MS2 gives Ag2CdPbS2Se2 [Fmm2, no. 42] (under +2.4% shear between [100] and [010]) a D(E) averaged from about 0.2 eV below to about 0.2 eV above EF of 0.089 states/eV per atom.
r2SCAN meta-GGA predicts that Cu2GaAlS4 [I-4, no. 82] has a calculated band gap of 1.71 eV.
PET-OMAD-S (machine-learned potential) predicts that ordered Mg0.25Cd0.75S [R3m, no. 160] ((10-10) in-plane biaxial strain of -3%) (remark: without LO-TO splitting) has a highest-frequency Γ mode without LO–TO splitting of 374 cm⁻¹.
HSE06 hybrid DFT predicts that fct CoPt (+2% axial strain along [001] at fixed cross-section) has a magnetization M of 1.26 μ_B/atom. In experiments on unstrained CoPt (P4/mmm), the net moment is 1.2 μB/atom.